Simulation summary

## Ti4Rh4Sb3As (space group P-43m)
SOGGA results
remark: without LO-TO splitting
maximum zone-center phonon frequency (no LO-TO splitting): 280 cm^-1

## In2BiS4 (space group Imma), +3% uniaxial strain along [010]
DFT-PBEsol results
theoretical Eg: 0.00 eV

## PoSe₃ (space group Im3̄m), +2.25% biaxial strain in the (001) plane
DFT-r2SCAN results
remark: doubtful: the k-mesh, or the interpolation on it, may be too coarse
density of states N(E) averaged over approximately EF ± 0.2 eV: 0.600 states/eV per atom
average Fermi velocity: 12.08 10⁵ m/s

## C₁₀H₁₂N₂Te₄ (space group P1̄)
DD-r2SCANH results
theoretical Eg: 3.06 eV

## Y₄Au₄SiGe₃ (space group Cm), +2.4% biaxial strain in the (010) plane
HISS results
density of states N(E) averaged over approximately EF ± 0.4 eV: 0.297 states/eV per atom

## calcium telluride (space group Pm3̄m), at 0.5 GPa
DFT (LDA) results
theoretical Eg: 0.00 eV
measured: CaTe (Fm-3m) at ambient pressure: optical gap 4.1 eV

## TaWS₂Se₂ (space group P3̄m1)
rVV10 results
softest optical mode frequency at q = 0 (negative if unstable): 13.62 cm^-1

## HfNbSe₄ (space group P3̄m1)
TASK results
density of states N(E) averaged over approximately EF ± 0.4 eV: 0.317 states/eV per atom